PbSnIn<sub>8</sub> (space group C2/m)
functional: SG4
cell volume per atom: 26 A^3/atom

1T-TiTe2 (space group P-3m1), +1.5% uniaxial strain along [1-100]
functional: HSE06+D3(BJ)
cell volume per atom: 25 A^3/atom
measured: unstrained TiTe2 (P-3m1): volume 26.76 Å³/atom (diffraction)

Al<sub>3</sub>Ag<sub>4</sub> (space group Immm), -1% biaxial strain in the (001) plane
functional: PBEsol
cell volume per atom: 16 A^3/atom

CdAuLaSb<sub>2</sub> (space group P3m1)
functional: r2SCAN0
cell volume per atom: 29 A^3/atom